DFT results

compound; space group; case; method; remark; average volume per atom [Å³ per atom]; measured
KAlZr₂O₆; Fm3̄m; -; DFT (PBEsol); -; 13.9; -
Zr2FeAu3; R-3m; -; EAM (force field); -; 18.1; -
YTaO₄; P4̄m2; -; DFT (PBEsol); -; 11.2; YTaO4 (P2/c): volume = 12.21 Å³/atom (diffraction)
GaAlNP; Pm; -; PET-OMat-S (machine-learned potential); -; 15.7; -
wurtzite AlN; -; -; LAK; -; 10.5; volume = 10.43 Å³/atom (diffraction)
ScGaN2; R-3m; -; PET-OMAD-S (machine-learned potential); -; 10.3; -
Zr2SeTe3; P3m1; -; rev-vdW-DF2; -; 29.2; -
TiW; Pm3̄m; -2.4% strain applied along the [111] axis; r2SCAN meta-GGA; -; 15.8; -
MoNbN2; P4/mmm; -; RPBE; -; 10.7; -
MoPtSi; F4̄3m; -; r2SCAN meta-GGA; -; 17.1; -
ZrTiVN₃; P3m1; -; PET-OMAD-S (machine-learned potential); -; 9.8; -
Ti₈Al₄CN₃; P3̄m1; biaxial ε∥ = +1.5%, (101̄0) plane; DFT (PBE); -; 13.7; -
rock-salt ZrN; -; -; DFT (PBE); -; 12.0; volume = 11.99 Å³/atom (diffraction)
NaAsF₆; R3̄; -; DFT (PBE); doubtful; 15.2; -
Cu₂ZnSnSSe₃; Cm; -; DFT (PBEsol); -; 21.9; -
ordered Ta₀.₅Nb₀.₅C; P4/mmm; biaxial ε∥ = +1.5%, (110) plane; DFT (PBEsol); -; 11.2; -